A (100)-oriented surface of YMn₂PN (space group Cmcm) (thickness t = 7.1 Å) was studied in HSE12s, where its total magnetic moment per atom equals 1.76 Bohr magnetons per atom.

Within r²SCAN, Zn_Bi in tetragonal scheelite bismuth vanadate (space group I4₁/a) (1 out of 4) is found to have an a of 5.038 Å, a c lattice constant of 11.44 Å, a ⟨dNN⟩ (dopant site, 8-fold coordination) of 2.384 Å and a ΔV_atom/V_atom of -4.793 %.

A (001)-oriented surface of BaNCOI (space group Pnma) (thickness t = 11.8 Å) was studied in HSE12s (remark: doubtful: it includes the strain energy of another functional's geometry), where its surface energy γ equals 0.28 J/m^2.

Within r²SCAN, Nb substituting for Sc (next to 8 Sc and 4 Zr) in MgSc4Zr (space group P4/mmm) (1 in 16) is found to have a DOS within ~0.4 eV of EF of 1.302 states/eV per atom.

A (001)-oriented surface of Mo₂IrNiGe₂ (molybdenum iridium nickel germanide) (space group P4̄m2) (thickness t = 12.6 Å) was studied in HSE06 (remark: doubtful: it includes the strain energy of another functional's geometry), where its surface energy γ equals 1.41 J/m^2.

Within r²SCAN, Ru_Co (4-fold site) in YCo₂P₂ (yttrium cobalt phosphide) (space group P4/nmm) (1 out of 16) (remark: doubtful) is found to have a DOS within ~0.4 eV of EF of 0.433 states/eV per atom, an electron spin polarization in an energy window around EF of 3.60 %, a net spin magnetisation per cell of 2.801 μB and a largest single-site spin moment (m_max) of 0.802 μB.

Within SCAN+rVV10, P_S (next to 3 In and 1 Mg) in MgMnIn₄S₈ (magnesium manganese indium sulfide) (space group R3m) (1 out of 16) (remark: not the ground state; doubtful: it includes the strain energy of another functional's geometry) is found to have a substitution energy E_sub of 2.43 eV.

NbCo₄Cu intermetallic (space group F4̄3m) was studied in HSE06, where its DOS within ~0.4 eV of EF equals 0.505 states/eV per atom, its electron spin polarization in an energy window around EF equals -36.61 % and its largest single-site spin moment (m_max) equals 1.978 μB.

The (001) surface of La3PAs2 (space group Immm) (12.9 Å film) was studied in HSEsol (remark: doubtful: the gap is so narrow that the bands may be crossed or inverted), where its calculated minimum vertical band gap equals 0.485 eV.

Within r²SCAN, Cu₈GaSiGe (space group Imm2) is found to have an average distance from Si to its 10 nearest neighbors of 2.464 Å.

Within LDA, Sb substituting for Sn (site 2 of 2) in Ti2Sn3Se10 (space group P-1) (1 in 6) is found to have a DOS within ~0.4 eV of EF of 0.399 states/eV per atom.

Within r²SCAN, Fe₂Ni₉Zn intermetallic (space group P4/mmm) is found to have a DOS within ~0.4 eV of EF of 0.582 states/eV per atom, an electron spin polarization in an energy window around EF of -48.52 % and a largest single-site spin moment (m_max) of 3.167 μB.

SrCoO₆At (space group P312) was studied in PBEsol (remark: doubtful), where its calculated largest energy gap near the Fermi level equals 0.578 eV.

Substitutional vanadium on the tellurium site in PbGeTeO₆ (space group P312) (1 out of 6) was studied in HSE06, where its calculated largest energy gap near the Fermi level equals 2.457 eV and its calculated energy gap between occupied and unoccupied states equals 0.000 eV.

Within LDA, MoOICl3 (space group P1) is found to have an electron effective mass of 0.97 mₑ.

Within PET-OMAD-S (machine-learned potential), the (110) surface of Ag2HgGeSe2Te2 (space group Fmm2) (9.2 Å film) is found to have a surface energy γ of 0.28 J/m^2.

Within r²SCAN, Ga substituting for Mo (6-fold site) in Mo3B2 (space group P4/mbm) (1 in 18) is found to have a substitution energy E_sub of 2.26 eV.

IrCo₄Ni₂ intermetallic (space group R3m) was studied in r²SCAN, where its cell volume per atom equals 11.4 Å³/atom.

A (100)-oriented surface of Ba₂CdP₂ (barium cadmium phosphide) (space group Cmc2₁) (thickness t = 6.7 Å) was studied in HSE06, where its calculated band-gap energy equals 1.32 eV.

Within r²SCAN, Mn_Ti in TiRu₄Ge₃ (titanium ruthenium germanide) (space group I4/mmm) (1 out of 4) is found to have an a of 4.258 Å, a c lattice constant of 12.04 Å, a ⟨dNN⟩ (dopant site, 8-fold coordination) of 2.624 Å and a ΔV_atom/V_atom of -0.356 %.

A thin film exposing the (010) face of strontium metatantalate (thickness t ≈ 8 Å (ordered-cell indices), Sb substitution at the outermost Ta sites) was studied in r²SCAN, where its electron affinity χ equals 3.67 eV.

IrNiCu₂ intermetallic (space group P4mm) was studied in LDA, where its DOS within ~0.2 eV of EF equals 1.031 states/eV per atom and its mean Fermi velocity ⟨vF⟩ equals 2.820 10⁵ m/s.

WMo3ReS10 (space group Cm) was studied in rVV10, where its DOS within ~0.4 eV of EF equals 0.460 states/eV per atom.

Cu_Sn[0] (site 2 of 3) in Ni₂Au₃CuSn₆ intermetallic (space group P3̄m1) (36-atom supercell, elemental reference states) was studied in SOGGA (remark: doubtful: it includes the strain energy of another functional's geometry), where its E_f equals 1.69 eV.

Within LDA, v_Ge[0] (site 4 of 6) in ordered Sn₀.₂₅Ge₀.₇₅ (space group R3m) (32-atom host supercell, Ge-rich regime) (remark: doubtful: it includes the strain energy of another functional's geometry) is found to have an E_f of 2.42 eV.

Within HSE06, Ni_Fe (site 2 of 3) in Fe₂Co₃Ge (iron cobalt germanide) (space group P3̄m1) (1 out of 12) is found to have a DOS within ~0.4 eV of EF of 0.102 states/eV per atom, an electron spin polarization in an energy window around EF of 70.76 %, a net spin magnetisation per cell of 64 μB and a largest single-site spin moment (m_max) of 3.325 μB.

Within r²SCAN, NbReS₂Te₂ (space group Imm2) is found to have an a of 7.064 Å, a unit-cell parameter b of 7.620 Å and a c lattice constant of 10.36 Å.

Within r²SCAN, v_W[0] (site 3 of 6) in ordered Hf₀.₅Ti₀.₅W₇ (space group Cmmm) (32-site supercell) is found to have a DOS within ~0.4 eV of EF of 0.534 states/eV per atom.

Within PBEsol+D3(BJ), strontium indium sulfide (space group I422) is found to have a cell volume per atom of 24.2 Å³/atom. In experiments on SrIn2S4 (Fddd), the volume is 25.66 Å³/atom (diffraction).

Within vdW-DF, BaIn₂Sb (barium indium antimonide) (space group P4mm) is found to have a DOS within ~0.4 eV of EF of 0.285 states/eV per atom.

Within r²SCAN, a (112̄0)-oriented surface of CoNi₃ intermetallic (space group R3̄m) (thickness t = 6.1 Å) is found to have a total magnetic moment per atom of 1.08 Bohr magnetons per atom.

Te_Cl in a sheet of HfS₂Cl₂ (1 out of 12) was studied in HSE03 (remark: doubtful), where its VBM depth below vacuum equals 6.50 eV.